Computed values

| compound | symmetry | case | theory | result | experiment |
|---|---|---|---|---|---|
| hcp Ag | - | - | AM05 | DOS within ~0.2 eV of EF 0.287 states/eV per atom; average Fermi velocity 13.03 10⁵ m/s; isotropic shear modulus μ (Hill approximation) 35.49 GPa; polycrystalline Young's modulus (Hill) 96.35 GPa; ΔE vs. FCC 4.08 meV per atom; Poisson's ratio (Hill) 0.357 | Ag (Fm-3m): shear modulus 30.3 GPa (293 K, isotropic aggregate), Poisson's ratio 0.37 (polycrystal, 295 K); Ag (fcc, Fm-3m): Young's modulus 75.8 GPa (average) |
| TaSn₂S₆ | #164 | at the lattice parameters of TaSn₂Se₆ | r2SCAN+rVV10 | DOS within ~0.2 eV of EF 0.292 states/eV per atom | - |